DFT results

trippkeite (CuAs₂O₄), -0.75% (110) biaxial strain
functional: PET-OMat-S+D3(BJ) (machine-learned potential)
volume: 14.9 Å3/atom
experimental value: unstrained CuAs2O4 (P42/mbc): volume = 14.69 Å³/atom (diffraction)

Sc₂CO [R3̄m, No. 166]
functional: MGGAC
computed minimum direct band gap: 0.964 eV

Ru₃Ni₂Cu [P4mm, No. 99], -1.5% (001) biaxial strain
functional: PET-OMAD-S (machine-learned potential)
strain energy Es: 5.192 meV atom⁻¹
direction-averaged in-plane stress σip (positive for tension): -4.717 GPa

V₂WS₄Te₂ [P3m1, No. 156]
functional: rev-vdW-DF2
magnetic moment: 0.16 μB per atom

Ge₂HCl₅ [P2₁/c, No. 14]
functional: rVV10
volume: 26.1 Å3/atom

Au2Ag3NiIn2 [Amm2]
functional: DFT (LDA)
remark: doubtful: it includes the strain energy of another functional's geometry
formation enthalpy: -0.02 eV/atom

PtIr₃Ge₂ [P6̄m2, No. 187]
functional: PBEsol+SOC
computed bandgap: 0.00 eV

Cd₂SnCuS₄ [Imm2, No. 44]
functional: r²SCAN+rVV10
mass density: 5.036 g/cm³
average nearest-neighbor distance ⟨dNN⟩: 2.434 Å
cell length a: 6.790 Å
unit-cell edge length b: 6.836 Å
length of lattice vector c: 7.607 Å
average of the 4 shortest interatomic distances from the S site: 2.570 Å

In₂Al₄As₅Bi [P3m1, No. 156], -0.75% (0001) biaxial strain
functional: OFR2
volume: 25.5 Å3/atom

Nb₅Cd [Cmmm, No. 65]
functional: hybrid DFT (HSE06)
lowest zone-center optical phonon frequency (negative if imaginary): 96.27 cm⁻¹

TiAlN₂ [Pmmn, No. 59]
functional: MACE-MPA-0 (machine-learned potential)
volume: 10.6 Å3/atom

Cu2InGaS4 [I-42m]
functional: hybrid DFT (HSE06)
cell length a: 5.451 Å
length of lattice vector c: 10.93 Å
mass density: 4.499 g/cm³
average nearest-neighbor distance ⟨dNN⟩: 2.333 Å
min. Cu–1NN distance: 2.336 Å
d_max from Cu to its first coordination shell: 2.336 Å